Relaxed structures from a DFT study of Cu on Dy's site in Dy2O3 (Ia-3)

They can include metastable forms and reference structures, such as a clean host or a free molecule. Learned potentials proposed many of the starting structures, and made any amorphous part.

A periodic cell (CuDy31O48, charge +2), relaxed in DD-RSH-CAM with forces of up to 0.10 eV/Å left:
80
Lattice="0 0 -10.5989 0 10.5989 0 10.5989 0 0" pbc="T T T"
Dy 5.288 0.006 -10.592
Dy 7.92 2.313 -10.57
Dy 0.002 5.32 -10.593
Dy 5.291 5.318 -10.586
Cu 0.122 10.477 -10.597
Dy 2.724 3.068 -10.518
O 1.499 6.701 -9.551
O 3.811 1.397 -9.548
O 6.821 3.946 -9.536
O 8.967 9.168 -9.491
O 9.686 1.229 -9.447
O 1.038 3.83 -9.225
O 6.336 6.806 -9.231
O 4.207 9.129 -9.231
O 1.267 9.655 -9.204
O 6.689 1.073 -9.084
O 3.94 4.28 -9.069
O 9.23 6.452 -9.107
Dy 5.314 2.67 -8.253
Dy 0.065 7.973 -8.266
Dy 2.958 0.031 -7.959
Dy 8.228 0.013 -7.872
Dy 2.313 5.336 -7.93
Dy 7.623 5.336 -7.932
Dy 0.063 2.68 -7.611
Dy 5.273 7.96 -7.612
O 1.371 1.07 -6.772
O 9.256 4.265 -6.811
O 3.923 6.358 -6.784
O 6.661 9.56 -6.781
O 4.246 1.505 -6.669
O 6.367 3.826 -6.666
O 1.048 6.814 -6.666
O 9.531 9.119 -6.685
O 9.117 1.409 -6.441
O 1.481 3.923 -6.359
O 6.787 6.696 -6.343
O 3.783 9.248 -6.346
Dy 5.298 0.015 -5.294
Dy 10.595 0.016 -5.307
Dy 2.662 2.326 -5.281
Dy 7.956 2.999 -5.312
Dy 0.003 5.314 -5.28
Dy 5.306 5.31 -5.292
Dy 2.657 7.612 -5.288
Dy 7.943 8.285 -5.284
O 1.471 9.219 -4.27
O 6.845 1.361 -4.238
O 3.816 3.933 -4.241
O 9.111 6.688 -4.238
O 1.044 1.49 -3.886
O 9.569 3.78 -3.907
O 4.249 6.8 -3.918
O 6.363 9.129 -3.89
O 3.949 1.062 -3.805
O 6.69 4.25 -3.816
O 1.363 6.364 -3.768
O 9.233 9.596 -3.792
Dy 5.327 2.662 -2.985
Dy 10.581 7.984 -2.958
Dy 8.294 5.285 -2.665
Dy 2.343 10.549 -2.741
Dy 2.987 5.296 -2.648
Dy 7.614 10.551 -2.626
Dy 10.572 2.651 -2.278
Dy 5.276 7.943 -2.31
O 1.375 4.168 -1.489
O 6.656 6.324 -1.515
O 3.923 9.56 -1.505
O 6.429 1.5 -1.368
O 4.276 3.809 -1.351
O 9.559 6.777 -1.377
O 0.975 9.293 -1.326
O 9.425 0.884 -1.171
O 1.672 1.424 -1.119
O 9.102 3.896 -1.041
O 3.773 6.683 -1.038
O 6.788 9.218 -1.025
Dy 7.884 7.536 -0.075
Dy 2.617 8.347 -0.018

A periodic cell (CuDy31O48, charge +1, net moment 1 μB), relaxed in DD-RSH-CAM with forces of up to 0.21 eV/Å left:
80
Lattice="0 0 -10.5989 0 10.5989 0 10.5989 0 0" pbc="T T T"
Dy 8.037 2.255 -10.554
Dy 10.588 5.308 -10.596
Dy 2.661 3.057 -10.536
Cu 10.553 10.494 -10.501
O 9.226 9.296 -9.721
O 3.781 1.386 -9.616
O 6.833 3.91 -9.565
O 1.491 6.705 -9.567
O 9.714 1.323 -9.285
O 1.039 3.841 -9.218
O 6.359 6.822 -9.247
O 4.203 9.129 -9.242
O 1.261 9.716 -9.227
O 6.698 1.039 -9.107
O 3.914 4.255 -9.114
O 9.231 6.396 -9.118
Dy 5.323 2.652 -8.301
Dy 0.02 7.994 -8.349
Dy 2.958 0.03 -7.978
Dy 7.617 5.316 -7.961
Dy 8.342 10.569 -7.995
Dy 2.297 5.331 -7.934
Dy 0.029 2.619 -7.633
Dy 5.28 7.962 -7.628
O 1.381 1.045 -6.757
O 9.234 4.235 -6.827
O 3.922 6.355 -6.793
O 6.673 9.551 -6.82
O 4.246 1.499 -6.695
O 6.343 3.808 -6.693
O 1.039 6.824 -6.684
O 9.561 9.101 -6.708
O 9.109 1.359 -6.391
O 6.784 6.676 -6.36
O 3.773 9.244 -6.362
O 1.496 3.927 -6.345
Dy 5.301 0.002 -5.308
Dy 2.66 2.309 -5.28
Dy 7.94 2.975 -5.334
Dy 5.299 5.297 -5.306
Dy 10.586 5.313 -5.318
Dy 2.647 7.614 -5.296
Dy 7.942 8.291 -5.323
Dy 10.593 10.597 -5.309
O 9.092 6.676 -4.252
O 6.823 1.352 -4.238
O 3.82 3.917 -4.24
O 1.496 9.224 -4.202
O 1.046 1.494 -3.871
O 9.537 3.789 -3.939
O 4.247 6.794 -3.929
O 6.366 9.121 -3.912
O 3.913 1.03 -3.775
O 6.67 4.234 -3.821
O 1.356 6.349 -3.786
O 9.232 9.552 -3.831
Dy 5.323 2.632 -2.975
Dy 10.565 7.958 -2.959
Dy 2.99 5.291 -2.655
Dy 8.265 5.297 -2.667
Dy 2.23 10.573 -2.646
Dy 7.657 10.562 -2.64
Dy 10.555 2.689 -2.326
Dy 5.275 7.959 -2.313
O 1.377 4.175 -1.496
O 6.664 6.363 -1.511
O 3.877 9.581 -1.504
O 6.474 1.495 -1.368
O 4.254 3.789 -1.356
O 9.543 6.758 -1.383
O 9.496 0.895 -1.337
O 0.884 9.214 -1.276
O 9.097 3.897 -1.057
O 6.772 9.232 -1.057
O 3.778 6.686 -1.047
O 1.209 1.214 -0.794
Dy 5.307 0.007 -0.015
Dy 5.317 5.316 -0.009
Dy 7.967 7.635 -0.039
Dy 2.593 8.35 -0.024

A periodic cell (CuDy31O48, charge +1, net moment 3 μB), relaxed in DD-RSH-CAM with forces of up to 0.10 eV/Å left:
80
Lattice="0 0 -10.5989 0 10.5989 0 10.5989 0 0" pbc="T T T"
Dy 8.029 2.245 -10.567
Dy 2.681 3.06 -10.529
Cu 10.55 10.516 -10.513
O 9.222 9.3 -9.718
O 3.787 1.385 -9.607
O 6.828 3.918 -9.565
O 1.49 6.703 -9.571
O 9.716 1.328 -9.296
O 1.045 3.845 -9.217
O 6.363 6.826 -9.248
O 4.197 9.124 -9.24
O 1.267 9.711 -9.227
O 6.7 1.037 -9.107
O 3.928 4.265 -9.105
O 9.234 6.391 -9.12
Dy 0.017 7.995 -8.353
Dy 5.33 2.655 -8.301
Dy 2.958 0.031 -7.973
Dy 7.62 5.315 -7.965
Dy 8.344 10.569 -7.998
Dy 2.298 5.333 -7.934
Dy 0.029 2.619 -7.635
Dy 5.283 7.963 -7.628
O 1.38 1.047 -6.753
O 9.237 4.237 -6.826
O 3.921 6.359 -6.794
O 6.677 9.554 -6.822
O 4.245 1.503 -6.694
O 6.346 3.808 -6.692
O 1.038 6.823 -6.686
O 9.562 9.101 -6.708
O 9.109 1.361 -6.393
O 6.785 6.675 -6.362
O 3.776 9.244 -6.361
O 1.497 3.925 -6.346
Dy 5.305 0 -5.307
Dy 2.66 2.309 -5.28
Dy 7.937 2.977 -5.338
Dy 5.297 5.3 -5.308
Dy 10.591 5.316 -5.322
Dy 2.648 7.612 -5.297
Dy 7.939 8.29 -5.32
Dy 10.588 10.593 -5.312
O 9.093 6.673 -4.253
O 6.824 1.357 -4.241
O 3.818 3.918 -4.242
O 1.499 9.225 -4.21
O 9.54 3.784 -3.935
O 4.241 6.787 -3.928
O 6.357 9.111 -3.922
O 3.916 1.03 -3.78
O 1.05 1.486 -3.85
O 6.672 4.238 -3.824
O 1.354 6.347 -3.783
O 9.23 9.549 -3.834
Dy 5.323 2.636 -2.978
Dy 10.566 7.962 -2.96
Dy 2.986 5.287 -2.656
Dy 8.262 5.303 -2.665
Dy 2.249 10.563 -2.659
Dy 7.656 10.569 -2.63
Dy 10.52 2.683 -2.344
Dy 5.274 7.957 -2.317
O 1.37 4.133 -1.498
O 6.668 6.368 -1.513
O 3.879 9.577 -1.503
O 9.412 0.921 -1.37
O 6.438 1.492 -1.367
O 4.258 3.798 -1.358
O 9.548 6.762 -1.384
O 0.886 9.23 -1.285
O 9.089 3.904 -1.058
O 6.768 9.23 -1.054
O 3.772 6.684 -1.049
O 1.309 1.177 -0.674
Dy 5.305 0.004 -0.012
Dy 5.321 5.321 -0.011
Dy 10.585 5.302 0
Dy 7.971 7.64 -0.036
Dy 2.59 8.349 -0.027

A periodic cell (CuDy31O48, charge -2), relaxed in DD-RSH-CAM with forces of up to 0.17 eV/Å left:
80
Lattice="0 0 -10.5989 0 10.5989 0 10.5989 0 0" pbc="T T T"
Dy 7.963 7.61 -10.594
Dy 2.616 8.311 -10.593
Cu 0.447 0.254 -10.335
O 6.806 3.907 -9.568
O 1.502 6.66 -9.558
O 3.813 1.37 -9.549
O 8.947 9.1 -9.407
O 9.527 1.543 -9.191
O 1.063 3.81 -9.221
O 6.34 6.77 -9.23
O 4.286 9.106 -9.218
O 6.675 1.034 -9.106
O 3.944 4.252 -9.095
O 9.232 6.285 -9.113
O 1.418 9.491 -9.025
Dy 5.318 2.636 -8.303
Dy 10.574 7.988 -8.33
Dy 2.307 5.304 -7.957
Dy 7.615 5.278 -7.969
Dy 2.986 10.591 -7.962
Dy 8.33 10.596 -7.996
Dy 0.002 2.628 -7.625
Dy 5.32 7.955 -7.614
O 1.386 1.051 -6.789
O 9.227 4.243 -6.795
O 3.939 6.343 -6.802
O 6.68 9.556 -6.791
O 4.266 1.501 -6.667
O 6.351 3.792 -6.671
O 1.041 6.789 -6.684
O 9.58 9.099 -6.643
O 6.807 6.659 -6.353
O 3.813 9.216 -6.351
O 9.121 1.378 -6.318
O 1.513 3.933 -6.341
Dy 0.002 -0.001 -5.295
Dy 2.65 2.297 -5.294
Dy 7.966 2.981 -5.29
Dy 0 5.299 -5.308
Dy 5.306 5.295 -5.301
Dy 2.638 7.605 -5.315
Dy 7.961 8.292 -5.308
Dy 5.3 10.589 -5.301
O 6.783 1.367 -4.267
O 3.805 3.928 -4.255
O 9.091 6.654 -4.266
O 1.496 9.223 -4.296
O 1.05 1.494 -3.938
O 9.566 3.808 -3.93
O 4.252 6.795 -3.936
O 6.333 9.076 -3.946
O 3.921 1.031 -3.804
O 6.671 4.242 -3.803
O 1.376 6.336 -3.818
O 9.221 9.536 -3.811
Dy 5.293 2.628 -2.99
Dy 0.013 7.96 -2.977
Dy 7.621 0.004 -2.644
Dy 2.992 5.308 -2.643
Dy 8.301 5.289 -2.646
Dy 2.274 10.574 -2.601
Dy 0.007 2.611 -2.29
Dy 5.295 7.951 -2.303
O 9.119 1.192 -1.67
O 1.389 4.282 -1.488
O 6.658 6.325 -1.522
O 1.175 8.971 -1.46
O 3.954 9.567 -1.493
O 6.301 1.48 -1.373
O 4.253 3.801 -1.38
O 9.547 6.786 -1.385
O 1.56 1.42 -1.101
O 6.793 9.209 -1.059
O 9.111 3.952 -1.029
O 3.813 6.668 -1.039
Dy 8.02 2.255 -0.027
Dy 2.641 2.978 -0.004
Dy 0.01 5.301 -0.007
Dy 5.31 5.284 -0.009
Dy 5.313 10.588 0.001

A periodic cell (CuDy31O48, charge -1, net moment 1 μB), relaxed in DD-RSH-CAM:
80
Lattice="0 0 -10.5989 0 10.5989 0 10.5989 0 0" pbc="T T T"
Cu 0.003 0.001 -10.598
Dy 2.607 2.945 -10.579
Dy 2.61 8.333 -10.596
O 9.247 9.318 -9.693
O 6.804 3.927 -9.556
O 1.506 6.665 -9.566
O 3.823 1.375 -9.547
O 9.589 1.502 -9.246
O 1.051 3.823 -9.215
O 6.372 6.817 -9.239
O 4.273 9.111 -9.227
O 6.688 1.035 -9.106
O 3.926 4.243 -9.102
O 9.233 6.384 -9.112
O 1.422 9.552 -9.081
Dy 5.317 2.648 -8.295
Dy 0.044 8.008 -8.341
Dy 2.983 0.002 -7.961
Dy 8.367 0.004 -8.026
Dy 7.623 5.307 -7.967
Dy 2.312 5.307 -7.949
Dy 0.008 2.629 -7.631
Dy 5.307 7.961 -7.616
O 1.383 1.052 -6.771
O 9.237 4.25 -6.806
O 3.934 6.351 -6.794
O 6.692 9.563 -6.822
O 4.263 1.515 -6.656
O 6.357 3.812 -6.674
O 1.05 6.807 -6.676
O 9.566 9.108 -6.704
O 9.11 1.368 -6.358
O 6.802 6.671 -6.355
O 1.508 3.931 -6.338
O 3.809 9.23 -6.345
Dy 0.003 0.001 -5.299
Dy 5.302 0.002 -5.299
Dy 2.648 2.3 -5.278
Dy 7.958 2.984 -5.303
Dy 0.003 5.3 -5.299
Dy 5.302 5.301 -5.299
Dy 2.645 7.618 -5.296
Dy 7.956 8.301 -5.32
O 6.796 1.372 -4.253
O 9.097 6.67 -4.26
O 3.802 3.93 -4.244
O 1.495 9.234 -4.24
O 1.038 1.493 -3.894
O 9.554 3.794 -3.922
O 4.246 6.79 -3.924
O 6.34 9.087 -3.942
O 3.911 1.037 -3.777
O 6.67 4.25 -3.804
O 1.367 6.351 -3.792
O 9.221 9.55 -3.827
Dy 5.296 2.64 -2.982
Dy 10.595 7.973 -2.967
Dy 2.237 -0.001 -2.572
Dy 7.621 0 -2.637
Dy 2.981 5.294 -2.632
Dy 8.292 5.295 -2.65
Dy 10.56 2.594 -2.257
Dy 5.288 7.953 -2.304
O 9.181 1.051 -1.519
O 1.37 4.218 -1.485
O 6.678 6.357 -1.496
O 3.916 9.566 -1.493
O 6.331 1.491 -1.372
O 4.233 3.785 -1.359
O 9.553 6.778 -1.383
O 1.016 9.099 -1.352
O 6.781 9.226 -1.051
O 9.097 3.936 -1.033
O 3.8 6.675 -1.042
O 1.356 1.283 -0.905
Dy 5.302 0.002 0
Dy 7.995 2.268 -0.001
Dy 0.002 5.3 0.001
Dy 5.302 5.301 0.001
Dy 7.997 7.656 -0.02
